DFT results

1. RuPt₇ (Fm3̄m): r2SCAN meta-GGA electron-phonon mass enhancement parameter λ 0.571, electron mean free path (EMFP) at room temperature 2.909 nm
2. CeFe₂Si₂ (I4/mmm): r2SCAN meta-GGA theoretical E_gap 0.00 eV
3. WRu₄Al₃ (P4/mmm): PBEsol+DMFT largest local d moment surviving at long times in the paramagnet 0.000 Bohr magnetons, max. d-shell μ_inst 1.420 Bohr magnetons, quasiparticle mass renormalisation 1.091
4. LaHfNbO₆ (P3̄1c): vdW-DF3-opt1 cell volume per atom 14.2 Å³/atom
5. Ti₅Rh₄Al (P4/mmm): DFT-LDA theoretical E_gap 0.00 eV
6. BaBi₂S₆ (P3̄1m): DFT (PBEsol) cell volume per atom 29.2 Å³/atom
7. PbMg₃TeSSe₂ (Cm): r2SCAN meta-GGA lowest q = 0 optical phonon frequency ν_opt (minus sign if imaginary) 57.25 1/cm, average ε_∞ 5.596, directionally averaged long-wavelength refractive index 2.366
8. CsNaH2 (R3m): r2SCAN meta-GGA mass per unit volume 2.985 g/cc, average nearest-neighbor distance ⟨d_NN⟩ 2.704 Å, lattice constant a 3.838 Å, cell parameter along the c axis 20.66 Å, average Na-site bond length (6 nearest neighbors) 2.604 Å
9. BaAu₂SiS₃Se (P1): DFT (PBEsol) (remark: doubtful) static k value 13.6
10. ordered Hf₀.₅Zr₀.₅O₂ (I4̄m2), under 2.5 GPa pressure: DFT (PBEsol) (remark: without LO-TO splitting) maximum zone-center phonon frequency (no LO-TO splitting) 651 1/cm
11. In₂Al₂PSbAs₂ (Pm): r²SCAN+SOC theoretical E_gap 0.91 eV
12. Y₅AlN₆ (Cmmm), keeping the Sc₅AlN₆ lattice: HSE06 hybrid DFT theoretical E_g^dir 0.585 eV
13. InAl₃As₃Sb (P3m1): r2SCAN meta-GGA cell volume per atom 25.8 Å³/atom
14. RbMgSbCl₆ (P312): PET-OMAD-S (machine-learned potential) elastic stiffness constant C44 6.36 GPa, Poisson's ratio (Hill) 0.338, aggregate compressional wave velocity V_P 2.946 km/s, transverse acoustic velocity v_T in polycrystalline form 1.459 km/s, Debye temperature from elastic constants 155.0 K
15. ordered RhCd₀.₅Hg₁.₅ (Cmmm), +1.5% [010] uniaxial strain: HISS+SOC density of states N(E) averaged over approximately E_F ± 0.2 eV 0.238 states/eV per atom, energy relative to the unstrained structure 1.337 meV per atom, uniaxial stress σ (positive in tension) 1.556 GPa
16. Cu₂MnSiS₃Te (Cm): r2SCAN meta-GGA (remark: not the ground state) average Mn-site bond length (4 nearest neighbors) 2.511 Å
17. BaSrNb₂O₆ (Fm3̄m), under 7.5 GPa pressure: r2SCAN meta-GGA (remark: without LO-TO splitting) maximum zone-center phonon frequency (no LO-TO splitting) 773 1/cm
18. ZrSe (Cmcm): DFT-LDA formation enthalpy -1.47 eV atom⁻¹
19. Mg₂SiO₄ (Cmc2₁): r2SCAN meta-GGA formation enthalpy -2.87 eV atom⁻¹ [experiment: Mg2SiO4 (Pnma): formation enthalpy = -2174 kJ/mol (298 K)]
20. Zn₄GaSn (Pmmm): PET-OMat-S (machine-learned potential) formation enthalpy 0.09 eV atom⁻¹
21. delafossite CuFeO2 (R-3m): PET-OMat-S (machine-learned potential) cell volume per atom 11.8 Å³/atom [experiment: volume = 11.41 Å³/atom (diffraction)]
22. Hf₃AlN₂ (Immm): HISS+SOC cell volume per atom 14.6 Å³/atom
23. GaAl₂N₃ (Cmc2₁): evGW0@r²SCAN theoretical E_gap 5.47 eV [experiment: GaAl2N3 (alloy, P63mc): band gap = 4.87 eV (film, optical transmittance and reflectance)]
24. Ti₂VSi₃ (Amm2): HSE06 hybrid DFT density of states N(E) averaged over approximately E_F ± 0.2 eV 0.327 states/eV per atom, Voigt–Reuss–Hill shear modulus 97.53 GPa, VRH Young's modulus 243.8 GPa, Poisson's ratio (Hill) 0.250, aggregate compressional wave velocity V_P 7.941 km/s, transverse acoustic velocity v_T in polycrystalline form 4.585 km/s
25. BeZn3Se4 (R3m): HISS+SOC cell volume per atom 21.3 Å³/atom
26. MgSc₂Zr (P4mm): r²SCAN-L density of states N(E) averaged over approximately E_F ± 0.2 eV 1.178 states/eV per atom, average electron speed at the Fermi level 2.039 10⁵ m/s
27. ScRhPt2 (P4/mmm): DFT (PBEsol) ρ(300 K) 11.7 uOhm cm
28. antifluorite K₂Se (Fm3̄m): PET-OMAD-S (machine-learned potential) incompressibility 16 GPa
29. CsSrInCl₆ (P312): HSE06 hybrid DFT theoretical E_g^dir 5.351 eV
30. Zn₆S₂Te₃Se (Cm): DFT (PBEsol) formation enthalpy -0.53 eV atom⁻¹
31. In₃AlN₃As (Pm): r2SCAN meta-GGA cell volume per atom 17.5 Å³/atom
32. Ca₂LaTaO₆ (C2/m), sheared by +3.38% between the [100] and [010] axes: r2SCAN meta-GGA energy relative to the unstrained structure 0.920 meV per atom, shearing stress 0.612 GPa